Computed values

Within MACE-MPA-0 (machine-learned potential), Ga5PAs4 (Cm, No. 8) is found to have an atomic volume of 23.0 A^3/atom.
Within PET-MAD-S 1.6 (machine-learned potential), Ge2Sn3SiN8 (Pm, No. 6) (under biaxial strain of +1.5% in the (100) plane) is found to have an atomic volume of 14.3 A^3/atom.
Within Stillinger-Weber (force field), cadmium mercury zinc telluride (CdHgZnTe3) (P3m1, No. 156) is found to have an atomic volume of 31.9 A^3/atom.
Measurements on Ti3C2Si (P63/mmc) find a volume of 11.96 Å³/atom (diffraction). Within DFT (PBEsol), alpha-Ti3C2Si is found to have an atomic volume of 11.7 A^3/atom.
Within r2SCAN meta-GGA, hafnium vanadium oxide (HfVO4) (P4/mmm, No. 123) is found to have an atomic volume of 9.8 A^3/atom.
Within DFT (PBE), magnesium mercury oxide (Mg4Hg3O7) (R-3m, No. 166) is found to have an atomic volume of 11.8 A^3/atom.
Measurements on Zr3GeO8 (I-42m) find a volume of 10.91 Å³/atom (diffraction). Zr3GeO8 (Pmm2) was studied in MACE-MPA-0 (machine-learned potential), where its atomic volume equals 11.5 A^3/atom.
Within PET-OMat-S (machine-learned potential), PtCuAl intermetallic (F-43m, No. 216) is found to have an atomic volume of 16.8 A^3/atom.
When YAl2Si2 (P-3m1) at ambient pressure is measured, the volume is 20.06 Å³/atom (diffraction). yttrium aluminum silicide (YAl2Si2) (P-3m1, No. 164) (at 8 GPa) was studied in DFT (PBEsol), where its atomic volume equals 18.1 A^3/atom.
Within DFT (PBEsol), Si4C3Ge (Pm, No. 6) (under biaxial strain of +1% in the (001) plane) is found to have an atomic volume of 12.6 A^3/atom.
strontium manganese iron oxide (Sr2MnFeO6) (P4/mmm, No. 123) (under biaxial strain of -1.6% in the (100) plane) was studied in MACE-MPA-0 (machine-learned potential), where its atomic volume equals 11.7 A^3/atom.
MnFeNi (P3m1) was studied in SevenNet-0 (machine-learned potential), where its atomic volume equals 10.6 A^3/atom.
Within DFT (PBE), Rb2NiTe2 (Immm) is found to have an atomic volume of 34.9 A^3/atom.
Mn2CoPd intermetallic (P4/mmm, No. 123) was studied in DFT (PBE), where its atomic volume equals 13.5 A^3/atom.
Within DFT (PBEsol), GaAl2 intermetallic (P-3m1, No. 164) is found to have an atomic volume of 16.5 A^3/atom.
NaZn2 (Fd-3m) (at 2.5 GPa) was studied in DFT (PBEsol), where its atomic volume equals 17.1 A^3/atom.
InGaSSe (P-6m2) (-1.5% biaxial strain in the (0001) plane) was studied in PBE+D3(BJ), where its atomic volume equals 24.8 A^3/atom.
When unstrained ZnV2O6 (C2) is measured, the volume is 11.07 Å³/atom (diffraction). Within DFT (PBEsol), brannerite-type ZnV2O6 (under biaxial strain of -0.8% in the (001) plane) is found to have an atomic volume of 10.9 A^3/atom.
In the lab, TiN (Fm-3m) shows a volume of 9.49 Å³/atom (diffraction). titanium nitride (TiN) was studied in DFT (PBE), where its atomic volume equals 9.6 A^3/atom.
Within DFT (PBEsol), Li6S2HI (C2, No. 5) (under biaxial strain of -1.5% in the (001) plane) is found to have an atomic volume of 17.8 A^3/atom.
barium strontium titanium oxide (BaSrTi2O6) (P4/mmm, No. 123) (-1.5% uniaxial strain parallel to [001]) was studied in DFT (PBE), where its atomic volume equals 12.6 A^3/atom.
ZrCrO5 (Pm) was studied in PET-MAD-S 1.6 (machine-learned potential), where its atomic volume equals 12.2 A^3/atom.
Within Stillinger-Weber (force field), Hg2Zn5STe6 (R3m, No. 160) is found to have an atomic volume of 28.3 A^3/atom.
Co7GeSi (P3m1, No. 156) was studied in DFT (PBE), where its atomic volume equals 11.1 A^3/atom.